NiAs-type BaO, -1% (0001) biaxial strain | DFT (PBE) | perpendicular strain ε_⊥ along the (0001) normal: 0.380 %
Zn3Ge3P4F4 (No. 44) | SevenNet-0 (machine-learned potential) (remark: doubtful: it relaxed to a cell whose proportions differ from the given one's by over 8%) | E_form: -0.82 eV atom⁻¹
cubic Cs2AgSbBr6, -3% (001) biaxial strain | GLLB-SC | calculated band gap: 1.32 eV [experiment: unstrained Cs2AgSbBr6 (double perovskite, Fm-3m): band gap = 1.64 eV (indirect)]
B2AsSb (P-4m2), +2% biaxial strain in the (001) plane | GW (G₀W₀@PBE) | calculated smallest valence-to-conduction band gap at the same k-point: 1.155 eV
CuRuRhNi (No. 216) | DFT (PBEsol) | V/N: 12.4 Å³ per atom
Pb2SSe (P4/nmm) | r2SCAN meta-GGA (remark: doubtful: it includes the strain energy of another functional's geometry) | E_form: -0.67 eV atom⁻¹
W3SeO12 (No. 75) | DFT (PBEsol) | volumetric mass density: 6.752 g cm⁻³ | ⟨d_NN⟩: 1.801 angstrom | length of lattice vector a: 5.142 angstrom | c: 7.652 angstrom | ⟨d_NN⟩ (Se site, 5-fold coordination): 1.773 angstrom
MgCu2TiTe4 (No. 82) | PET-MAD-S 1.6 (machine-learned potential) | V/N: 28.7 Å³ per atom
cubic KCrF3, under 2 GPa | DFT-LDA | electronic DOS in a window of about ±0.2 eV centered on the Fermi energy: 0.179 states/eV per atom | spin polarization near the Fermi level: 100 % | largest single-site spin moment (m_max): 3.716 Bohr magnetons [experiment: KCrF3 (C2/m): ordered moment = 3.34 μB (for Cr, at 10 K, by neutron diffraction, on a polycrystal)]
Zn5S3Se2 (Cm), +1% uniaxial strain along [001] | PET-MAD-S 1.6 (machine-learned potential) | strain-induced change in total energy: 0.648 meV per atom | uniaxial stress (+ tensile, − compressive): 1.048 GPa
quartz (SiO2) (No. 154) | PBE+D3(BJ) | V/N: 12.7 Å³ per atom [experiment: volume = 12.56 Å³/atom (diffraction)]
Hf3SiO8 (R-3) | PET-OMat-S+D3(BJ) (machine-learned potential) | V/N: 10.3 Å³ per atom
B2 CoFe (No. 221) | r2SCAN meta-GGA | electronic DOS in a window of about ±0.2 eV centered on the Fermi energy: 0.249 states/eV per atom | average v_F: 8.482 10⁵ m/s | spin polarization near the Fermi level: -0.65 % | largest single-site spin moment (m_max): 3.184 Bohr magnetons [experiment: ordered moment = 2.9 μB (for Fe, ordered alloy, neutron diffraction and magnetometer)]
CuIn (No. 221) | SCAN | electronic DOS in a window of about ±0.2 eV centered on the Fermi energy: 0.373 states/eV per atom
ZnSiN2 (No. 160), +1.6% biaxial strain parallel to (0001), zero out-of-plane strain | PBE+D3(BJ) | ⟨d_NN⟩: 1.794 angstrom | minimum distance from N to its nearest neighbors: 1.659 angstrom | largest N–ligand distance in the first coordination shell: 2.124 angstrom
KLaZr2O6 (No. 121) | MACE-MPA-0 (machine-learned potential) | V/N: 14.3 Å³ per atom
α-ZrNBr | PBE+D3(BJ) | low-frequency dielectric constant: 16.7
Pt5S7Se3 (P3m1), P3m1 order with 10% unlike pairs | DFT-LDA (remark: doubtful: it includes the strain energy of another functional's geometry) | energy relative to the P3m1 ordering with 20% unlike pairs: 0.927 meV per atom
In7PAs6 (No. 146), +3% (11-20) biaxial strain | PET-OMat-S (machine-learned potential) | strain-induced change in total energy: 15.52 meV per atom | average in-plane stress (tensile positive): 2.711 GPa
SnGe3SSe3 (No. 6) | DFT-LDA | V/N: 21.8 Å³ per atom
SiSn (No. 156) | r2SCAN meta-GGA | single-crystal elastic constant C33: 146.6 GPa | single-crystal elastic constant C44: 32.83 GPa | ν (Hill average): 0.229 | Vickers hardness predicted by an empirical model: 6.342 GPa | polycrystalline longitudinal elastic wave velocity v_l: 5.157 km/s | v_t (polycrystal): 3.059 km/s
Mn5Ni8Sn3 (R-3m) | DFT (PBE) | E_form: -0.12 eV atom⁻¹
Al4PSbAs2 (No. 82), +1.6% (001) biaxial strain | DFT (PBEsol) | minimum optical phonon frequency ω_min at the Γ point (imaginary modes negative): 89.66 1/cm
NaO (No. 189), -2.4% biaxial strain parallel to (11-20), zero out-of-plane strain | DFT (PBE) | strain-induced change in total energy: 6.537 meV per atom | average in-plane stress (tensile positive): -3.254 GPa